First-principles data

PET-OMat-S (machine-learned potential) gives HfZr2N in Cmc21 (-4.5% biaxial strain in the (010) plane) an E_strain of 54.45 meV per atom and an average in-plane normal stress (+ tensile, − compressive) of -11.95 GPa. HSEsol predicts that Ba2PtIrSb2 in P-6m2 has a N(E) within ~0.2 eV of EF of 0.602 states/eV per atom. PBEsol gives stannite copper zinc germanium selenide a volume per atom of 21.4 Å3/atom. In the lab, it shows a volume of 21.73 Å³/atom (diffraction). MEAM (force field) predicts that Fe7Pt intermetallic in Cmmm, no. 65 (ε_biax = +1% in the (010) plane) (remark: doubtful: it relaxed to a cell whose proportions differ from the given one's by over 8%) has an E_strain of 2.250 meV per atom and an average in-plane normal stress (+ tensile, − compressive) of 2.864 GPa. HSE06 gives HfPd8 intermetallic in I4/mmm, no. 139 (uniaxial [001] strain of +2%) a volume per atom of 15.4 Å3/atom. r2SCAN gives SrCu in P63/mmc a N(E) within ~0.2 eV of EF of 0.553 states/eV per atom, a Voigt–Reuss–Hill shear modulus of 12.12 GPa, an E_VRH of 31.43 GPa, an elastic tensor component C11 of 57.81 GPa, an elastic tensor component C12 of 24.17 GPa and an elastic tensor component C13 of 9.52 GPa. HSE06 predicts that Co6ZnGe (cobalt zinc germanide) in P4/mmm, no. 123 (without spin polarization) has a N(E) within ~0.2 eV of EF of 0.318 states/eV per atom and a total energy with respect to the ferromagnetically initialised solution of 1085 meV per Co atom. r2SCAN predicts that tantalum carbide in Cmcm, no. 63 has a formation energy from the elements of -0.36 eV atom⁻¹. In experiments on TaC (cubic, Fm-3m), the formation enthalpy is -143.1 kJ/mol, or -0.7416 eV/atom (298 K). PBEsol predicts that Ru3Ag2Co7 intermetallic in P3m1, no. 156 has a net magnetization of 0.88 μ_B/atom. GW (G₀W₀@PBEsol) gives anti-CdI2-type tantalum hemicarbide a calculated bandgap energy of 0.00 eV. As measured, it has a band gap of 0 eV (a metal, no gap). PBEsol gives Hf2ZrMoO8 (hafnium zirconium molybdenum oxide) in P-42m, no. 111 a max. atomic spin moment ms of 1.613 μB. MS-B86bl gives MgIr2CoC (magnesium iridium cobalt carbide) in P4/mmm, no. 123 a N(E) within ~0.2 eV of EF of 0.309 states/eV per atom, a spin polarization around the Fermi energy of -45.92 % and a max. atomic spin moment ms of 1.517 μB.